First-principles data

When WNi4 (R-3m) is calculated with DFT-r2SCAN, the volume per atom is 11.9 Å³ per atom. In the lab, WNi4 (I4/m) shows a volume of 11.67 Å³/atom (diffraction).

We ran rVV10 on SbP3O4F4 (P1) (remark: without LO-TO splitting) and found that its highest Γ-point phonon frequency is 915 cm⁻¹.

When Ba2Sn3O8 (C2/m) (+1.5% biaxial strain in the (001) plane) is calculated with DFT-HSE06, the a-axis length is 12.79 angstrom, the lattice parameter b is 6.579 angstrom, the c is 5.412 angstrom, the D_calc is 5.923 g/cm³, the nearest-neighbor distance averaged over all atoms is 2.134 angstrom and the shortest Sn nearest-neighbour distance is 2.039 angstrom.

We ran MEAM (force field) on TiNi5 (Cmmm) (uniaxial strain ε = -2% along [001]) and found that its strain energy is 2.874 meV/atom and its uniaxial stress (tension positive) is -3.957 GPa.

We ran DFT-HSE06 on ilmenite-type MgGeO3 (R-3) ((10-10) plane strained biaxially by +1.5%) and found that its theoretical E_g^dir is 5.892 eV, its strain energy is 4.752 meV/atom and its average in-plane stress (tensile positive) is 5.133 GPa. In experiments on unstrained MgGeO3 (Pbca), the optical gap is 5.68 eV (polycrystal, 295 K, diffuse reflectance).

When In2SnTe2S3 (P1) is calculated with PET-OMAD-S (machine-learned potential), the E_form is -0.27 eV per atom.

When CuMoO4-III is calculated with HSE12 (remark: not the ground state), the maximum site-projected spin moment is 0.801 μB.

When MnNi2CuN (P4/mmm) is calculated with r2SCAN+rVV10 (remark: not the ground state), the volume per atom is 10.7 Å³ per atom.

When Cd2Hg2ZnTe5 (R3m) is calculated with GW (G0W0 from r2SCAN), the theoretical E_g^dir is 0.694 eV.

We ran DFT-PBEsol on BaHfS3 (Cmmm) (remark: doubtful) and found that its m_e* is 0.27 m0.

We ran DFT-HSE06 on Ti3MoSi2 (Cmmm) and found that its volume per atom is 14.8 Å³ per atom.

When Zn4SSeTe2 (P-42m) is calculated with DFT-PBEsol (remark: doubtful), the static dielectric constant ε_0 is 11.1.

We ran rev-vdW-DF2 on WSSe (R3m) ((0001) plane strained biaxially by +1%) and found that its strain energy is 2.982 meV/atom and its average in-plane stress (tensile positive) is 2.450 GPa.

When Hf2GeTiO8 (Cmm2) (in the Hf2ZrTiO8 lattice) is calculated with DFT-PBEsol (remark: doubtful: two programs disagree under PBEsol), the lowest zone-center optical phonon frequency (negative if imaginary) is -48.67 cm⁻¹.

When Ir2Ni (Immm) is calculated with DFT-PBEsol, the volume per atom is 12.9 Å³ per atom.

We ran DFT-r2SCAN on MoNiAs (P-62m) and found that its a-axis length is 5.977 angstrom, its c is 3.887 angstrom, its D_calc is 9.512 g/cm³ and its nearest-neighbor distance averaged over all atoms is 2.382 angstrom.